DFT results

Compound  Space group  Case  Functional  Result  measured
PbZnSb4O12  P-31m  -  DFT-PBEsol  density ρ 6.733 g cm⁻³; mean distance to the closest neighbouring atom 2.036 Å; lattice constant a 5.253 Å; c-axis length 9.819 Å; average nearest-neighbor distance at the 6-coordinate Zn site 2.161 Å  -
CuAl  Pm-3m  -  DFT-PBE  density ρ 5.606 g cm⁻³; mean distance to the closest neighbouring atom 2.592 Å; lattice constant a 2.993 Å; average nearest-neighbor distance at the 8-coordinate Cu site 2.592 Å  CuAl (body-centered orthorhombic): density 5.13 g/cm³
rock-salt InN  Fm-3m  started as Pmmn  DFT-PBE  density ρ 8.198 g cm⁻³; mean distance to the closest neighbouring atom 2.354 Å; lattice constant a 4.708 Å; smallest separation between any indium atom and another atom 2.354 Å  InN (wurtzite, P63mc): density 6.78 g/cm³
InGa2Al2As5  Imm2  -  DFT-PBE  density ρ 4.584 g cm⁻³; mean distance to the closest neighbouring atom 2.499 Å; lattice constant a 4.120 Å; lattice parameter b 20.59 Å; c-axis length 5.831 Å; average nearest-neighbor distance at the 4-coordinate As site 2.525 Å  -
YTiO3  P63/mmc  -  DFT-PBE  density ρ 4.766 g cm⁻³; mean distance to the closest neighbouring atom 2.057 Å; lattice constant a 3.506 Å; c-axis length 12.10 Å; smallest separation between any titanium atom and another atom 1.996 Å  -
Hf3Ti5N8  P4/mmm  -  DFT-PBE  density ρ 8.765 g cm⁻³; mean distance to the closest neighbouring atom 2.157 Å; lattice constant a 4.384 Å; c-axis length 8.742 Å  -
rock-salt BaO  Fm-3m  -  DFT (LDA)  density ρ 6.182 g cm⁻³; mean distance to the closest neighbouring atom 2.741 Å; lattice constant a 5.482 Å; average nearest-neighbor distance at the 6-coordinate O site 2.741 Å  density 5.992 g/cm³ (rock salt, 298 K, X-ray density), a = 5.52 Å (powder, X-ray diffraction)
Mg2ZrGeO6  R3  -  DFT-PBE  density ρ 4.689 g cm⁻³; mean distance to the closest neighbouring atom 1.980 Å; lattice constant a 5.205 Å; c-axis length 13.97 Å; average nearest-neighbor distance at the 6-coordinate Zr site 2.124 Å  -
Li2NbOsSe6  R3  -  DFT (LDA)  density ρ 6.671 g cm⁻³; mean distance to the closest neighbouring atom 2.463 Å; lattice constant a 6.401 Å; c-axis length 16.23 Å; average nearest-neighbor distance at the 3-coordinate Se site 2.488 Å  -
AlWN2  P-6m2  -  DFT-r2SCAN  density ρ 10.38 g cm⁻³; mean distance to the closest neighbouring atom 2.122 Å; lattice constant a 2.833 Å; c-axis length 16.49 Å; average nearest-neighbor distance at the 6-coordinate Al site 2.090 Å  -
TiCrN2  P-6m2  -  DFT-PBEsol  density ρ 5.275 g cm⁻³; mean distance to the closest neighbouring atom 1.943 Å; lattice constant a 3.366 Å; c-axis length 4.103 Å; average nearest-neighbor distance at the 4-coordinate Cr site 1.970 Å  -
willemite-II Si3N4  -  -  DFT-PBEsol  density ρ 3.462 g cm⁻³; mean distance to the closest neighbouring atom 1.748 Å; lattice constant a 6.457 Å; average nearest-neighbor distance at the 8-coordinate Si site 2.384 Å  Si3N4 (P63/m): density 3.25 g/cm³ (ceramic, 298 K, hot-pressed commercial grade, NC 132)
Zn4SeO7  F-43m  -  DFT (LDA)  density ρ 5.199 g cm⁻³; mean distance to the closest neighbouring atom 1.847 Å; lattice constant a 8.331 Å; average nearest-neighbor distance at the 6-coordinate Se site 1.855 Å  -
WPO5  P4/nmm  -  DFT-PBEsol  density ρ 6.096 g cm⁻³; mean distance to the closest neighbouring atom 1.643 Å; lattice constant a 6.476 Å; c-axis length 3.830 Å; mean distance between the W site and its first-shell neighbors 1.906 Å  -
AuAsPF  P3m1  -  PBE+D3(BJ)  density ρ 6.464 g cm⁻³; mean distance to the closest neighbouring atom 2.312 Å; lattice constant a 4.055 Å; c-axis length 5.805 Å; average nearest-neighbor distance at the 4-coordinate As site 2.343 Å  -
LaSbFe2O6  R3  -  DFT-PBE  density ρ 6.464 g cm⁻³; mean distance to the closest neighbouring atom 2.008 Å; lattice constant a 5.520 Å; c-axis length 13.68 Å; average nearest-neighbor distance at the 6-coordinate Fe site 1.997 Å  -
zincblende GaSb  -  uniaxial strain ∥ [110]: +0.75%  DFT-PBE  density ρ 5.278 g cm⁻³; mean distance to the closest neighbouring atom 2.692 Å; shortest Ga–neighbor distance in the first coordination shell 2.692 Å; maximum distance from Ga to its first-shell neighbors 2.698 Å; strain averaged over the two transverse directions -0.178 %  unstrained GaSb (sphalerite, F-43m): density 5.619 g/cm³
AgKBr2  P4/mmm  -  DFT-PBE  density ρ 4.640 g cm⁻³; mean distance to the closest neighbouring atom 3.271 Å; lattice constant a 3.795 Å; c-axis length 22.88 Å; average nearest-neighbor distance at the 14-coordinate Ag site 3.428 Å  -
Sn2CGe  P-6m2  -  rev-vdW-DF2  density ρ 5.688 g cm⁻³; mean distance to the closest neighbouring atom 2.461 Å; lattice constant a 4.263 Å; c-axis length 5.974 Å; average nearest-neighbor distance at the 3-coordinate Sn site 2.461 Å  -
NiHfO3  R3c  -  DFT-r2SCAN  density ρ 8.550 g cm⁻³; mean distance to the closest neighbouring atom 2.029 Å; lattice constant a 5.185 Å; c-axis length 14.27 Å; average nearest-neighbor distance at the 6-coordinate Hf site 2.086 Å  -
ordered Hg0.75Cd0.25  P63/mmc  -  DFT-PBE  density ρ 11.54 g cm⁻³; c-axis length 5.461 Å  -
ordered W0.5Mo0.5O3  P21/c  -  DFT-PBEsol  density ρ 5.883 g cm⁻³; mean distance to the closest neighbouring atom 1.897 Å; lattice constant a 5.281 Å; lattice parameter b 5.375 Å; c-axis length 9.151 Å; lattice parameter β (conventional cell) 125.2 deg  -
Ag3Cu3SnP  Pmm2  -  DFT-PBEsol  density ρ 9.042 g cm⁻³; mean distance to the closest neighbouring atom 2.651 Å; lattice constant a 4.303 Å; lattice parameter b 5.851 Å; c-axis length 4.842 Å; average nearest-neighbor distance at the 12-coordinate P site 2.721 Å  -
PbZn2S2Se  P3m1  -  DFT-PBE  density ρ 5.285 g cm⁻³; mean distance to the closest neighbouring atom 2.507 Å; lattice constant a 3.959 Å; c-axis length 22.27 Å; average nearest-neighbor distance at the 4-coordinate Pb site 2.929 Å  -
YCo5  P6/mmm  -  DFT-PBE  density ρ 7.723 g cm⁻³; mean distance to the closest neighbouring atom 2.497 Å; lattice constant a 4.913 Å; c-axis length 3.945 Å; average nearest-neighbor distance at the 18-coordinate Y site 3.046 Å  density 7.6 g/cm³ (X-ray density), a = 4.94, c = 3.98 Å
NaPdGa8  C2/m  -  DFT-PBEsol  density ρ 5.985 g cm⁻³; mean distance to the closest neighbouring atom 2.603 Å; lattice constant a 12.70 Å; lattice parameter b 4.243 Å; c-axis length 7.086 Å; lattice parameter β (conventional cell) 92.82 deg  -
pyrite-type PtP2  Pa-3  -  DFT-PBEsol  density ρ 9.247 g cm⁻³; mean distance to the closest neighbouring atom 2.254 Å; lattice constant a 5.694 Å; average nearest-neighbor distance at the 4-coordinate P site 2.338 Å  density 9.245 g/cm³ (x-ray), a = 5.695 Å (C2)
HfNiGeSi  Pm  -  DFT-PBEsol  density ρ 9.188 g cm⁻³; mean distance to the closest neighbouring atom 2.451 Å; lattice constant a 6.071 Å; lattice parameter b 3.003 Å; c-axis length 6.701 Å; lattice parameter β (conventional cell) 90.75 deg  -
NbMnFe4  P-6m2  -  DFT-PBEsol  density ρ 8.505 g cm⁻³; mean distance to the closest neighbouring atom 2.443 Å; lattice constant a 4.681 Å; c-axis length 7.640 Å; average nearest-neighbor distance at the 16-coordinate Nb site 2.777 Å  -
Zr3VN4  Pm-3m  biaxially strained by +1% in the (001) plane  DFT-PBE  density ρ 6.732 g cm⁻³; mean distance to the closest neighbouring atom 2.252 Å; shortest V–neighbor distance in the first coordination shell 2.252 Å; maximum distance from V to its first-shell neighbors 2.283 Å; ε⊥ (normal to the (001) plane) -0.388 %  -
B2 SiRu  -  -  DFT-PBEsol  density ρ 8.664 g cm⁻³; mean distance to the closest neighbouring atom 2.524 Å; lattice constant a 2.914 Å; average nearest-neighbor distance at the 8-coordinate Si site 2.524 Å  density 8.5 g/cm³ (β, B2), a = 2.909 Å (CsCl type)
Ca6N2SbAs  Fm-3m  +2.4% biaxial strain in the (110) plane  DFT-PBE  density ρ 3.312 g cm⁻³; mean distance to the closest neighbouring atom 2.628 Å; shortest As–neighbor distance in the first coordination shell 3.379 Å; maximum distance from As to its first-shell neighbors 3.493 Å; ε⊥ (normal to the (110) plane) -0.929 %  -